Computed values

silver metasilicate (space group Cmc2_1) was studied in r2SCAN meta-GGA, where its volume equals 13 Å³ per atom. When Ag2SiO3 (P212121) is measured, the volume is 13.35 Å³/atom (diffraction).

Mg2VO3 (space group I4/mmm) was studied in HSE06 hybrid DFT, where its calculated band gap equals 2.6 eV.

Within r2SCAN meta-GGA, Hf4PdCu (space group P4/mmm) is found to have a volume of 19 Å³ per atom.

CsTlCaO3 (space group Cmcm) was studied in r2SCAN meta-GGA, where its electronic permittivity by r2SCAN equals 3.46.

Within r2SCAN+rVV10, the (010) surface of Cd3BeS4 (space group Pmn21) is found to have a surface energy of 0.6 J/m².

Hf2GaSb3 (space group P-4m2) was studied in Eliashberg theory (on r2SCAN's linear response, with PBEsol's spin-orbit correction), where its product of λ and the phonons' mean square energy in r2SCAN, with any correction for spin-orbit coupling equals 105 meV² and its logarithmic mean energy of the phonons that couple in r2SCAN, with any correction for spin-orbit coupling equals 13.3 meV.

Within DFT (PBEsol), AgHg2AlTe4 (space group I-42m) (carriers: holes, per-atom: 0.1) is found to have a superconducting temperature with 0.1 holes per atom of 0.1 K, a superconducting temperature by anisotropic theory with 0.1 holes per atom of 0.1 K, an electron-phonon coupling λ with 0.1 holes per atom of 0.37 and a logarithmic mean energy of the phonons that couple with 0.1 holes per atom of 6.4 meV.

InGa2N3 (space group Cmc2_1) was studied in r2SCAN meta-GGA, where its formation energy equals -0.5 eV per atom.

A15 Ti3Au was studied in r2SCAN+rVV10 (remark: the magnetic order is undecided), where its largest atomic moment equals 0.27 μB, its magnetisation equals 0.00 T, its size of the spin polarisation at Fermi level equals 0.00 % and its lead of parallel spins over the best other order equals -3 meV per magnetic atom.

Within r2SCANh, tetragonal perovskite lead titanate is found to have a magnetic moment of 0.0 μB per atom.

Sr3Ni2O5 (space group Immm) was studied in r2SCAN+U+rVV10, where its formation energy equals -2.2 eV per atom.

chalcopyrite lithium gallium telluride (space group I-42d) was studied in MPB, on r2SCAN+rVV10 with the gap of HSE06, where its shortest wavelength at which a waveguide's dispersion is anomalous equals 850 nm.

1T-ZrS2 (space group P-3m1) (temperature: 600, bands: hse06, carriers: holes, doping: 19) was studied in r2SCAN's bands fitted to HSE06's (with spin-orbit coupling), where its band gap of the bands used, in HSE06 with spin-orbit coupling equals 1.66 eV.

Within r2SCAN meta-GGA, the (131) surface of Ca3SnH2 (space group Cmcm) is found to have a surface energy of 0.7 J/m².

Within HSE06 hybrid DFT, NaInTe2 (space group I4/mcm) is found to have a calculated band gap of 1.4 eV.

K2PdS2 (space group Immm) was studied in r2SCAN+rVV10, where its volume equals 24 Å³ per atom.

iridium ditelluride (space group P-3m1) was studied in phonons alone in r2SCAN, at 300 K, where its mean free path of electrons at 300 K in r2SCAN equals 3.7 nm.

Within r2SCAN+DMFT at 600 K with a fixed double counting, FeCo4 (space group I4/m) is found to have a resistivity's change with a tenth of the assumed scattering rate of 17 %, a paramagnet's power factor at 600 K by DMFT of 0.0 μW/(cm K²) and a paramagnet's electronic thermal conductivity at 600 K by DMFT of 26.3 W/(m K).

MgZn2Se3 (space group Cc) was studied in HSEsol, where its magnetic moment equals 0.0 μB per atom.

Within r2SCANh, BaRe2O8·H2O (space group P-1) is found to have a calculated least direct gap of 5.50 eV, a density of 5.19 g/cm³ and an energy above competing phases of -2 meV/atom.

The (010) surface plane of β-NaFeO2-type zinc germanium nitride was studied in r2SCAN meta-GGA, where its surface energy equals 1.9 J/m².

Within Boltzmann equation in r2SCAN, RuSb4 (space group C2/m) is found to have a share of the lattice thermal conductivity that is tunnelling between modes at 300 K by the Boltzmann equation in r2SCAN of 0.27 % and a mean width of the phonons, as a share of their frequency, at 300 K by the Boltzmann equation in r2SCAN of 0.41 %.

ScIrSb (space group F-43m) (gap: HSE06) was studied in Meep, on r2SCAN, where its mask's difference in best focus between two pitches equals 5.3 nm and its contrast of the mask's dense lines equals 95.8 %.

Within r2SCAN, with independent particles, Li3ScIn4 (space group R-3m) is found to have a film's extinction coefficient k at 193 nm of 1.90, a film's refractive index n at 193 nm of 0.57 and a thickness for an optical density of 3 at 193 nm of 62 nm.

ordered Hf0.5Zr0.5S3 (space group Pm) was studied in r2SCAN+rVV10, where its shear modulus equals 27 GPa and its Young's modulus equals 68 GPa.

Within Boltzmann equation in the hybrid HSE06, with Hg's mass set to 65.4, HgTa2O6 (space group Pbcn) (temperature: 300, mass of: Hg, mass: 65.4) is found to have a share of the lattice thermal conductivity that is tunnelling between modes at 300 K by the Boltzmann equation in HSE06, with one element's mass changed of 24.05 %, a share of the heat-carrying phonons' scattering that is by four-phonon collisions at 300 K by the Boltzmann equation in HSE06, with one element's mass changed of 9.4 %, a free path beyond which half of the heat is carried at 300 K by the Boltzmann equation in HSE06, with one element's mass changed of 17.9 nm, a lattice thermal conductivity along a at 300 K by the Boltzmann equation in HSE06, with one element's mass changed of 3.12 W/(m K), a lattice thermal conductivity along b at 300 K by the Boltzmann equation in HSE06, with one element's mass changed of 2.39 W/(m K) and a lattice thermal conductivity along c at 300 K by the Boltzmann equation in HSE06, with one element's mass changed of 3.41 W/(m K).

Within HSE06 hybrid DFT, Ba3SrZn2W2O12 (space group R3m) is found to have a calculated band gap with spin-orbit coupling of 4.53 eV, a density of 7.50 g/cm³ and an energy above competing phases of 11 meV/atom.

Within r2SCAN, from the optical spectrum, ZrRhCu (space group Cmcm) is found to have a plasma energy of the free electrons of 3.95 eV.

Fe8Zn (space group I4/mmm) was studied in r2SCAN meta-GGA, where its ratio of the second-greatest to the greatest of the three principal plasma energies equals 0.89, its share of sunlight that a flat surface absorbs equals 37 %, its transmittance of daylight through a film 10 nm thick equals 24 %, its plasmonic quality −ε1/ε2 at 250 nm equals 0.69, its reflectance at 250 nm equals 52 % and its contrast of the reflectance between polarisations at 250 nm equals 2 points.

Na2CrF4 (space group P2_1/c) was studied in HSE06 hybrid DFT, where its formation energy equals -2.8 eV per atom.

h-barium titanate was studied in HSE06 hybrid DFT, where its volume equals 13 Å³ per atom. When it is measured, the volume is 13.21 Å³/atom (296 K, diffraction).

Within r2SCAN meta-GGA, MnCoP (space group Pnma) is found to have a largest atomic moment of 3.15 μB, a size of the spin polarisation at Fermi level of 48 % and a lead of parallel spins over the best other order of 49 meV per magnetic atom.